UOs3B2 (P6/mmm): calculated and measured properties

### Lattice constant a
| source | value | notes |
|---|---|---|
| PBEsol | 5.509 Å | calculated |
| experiment | 5.523 Å | hexagonal CeCo3B2 type, subcell |

### Lattice constant c
| source | value | notes |
|---|---|---|
| PBEsol | 2.947 Å | calculated |
| experiment | 2.976 Å | diffraction |

### Volume
| source | value | notes |
|---|---|---|
| PBE | 13.27 Å³/atom | calculated |
| r²SCAN | 13.17 Å³/atom | calculated |
| experiment | 13.10 Å³/atom | diffraction |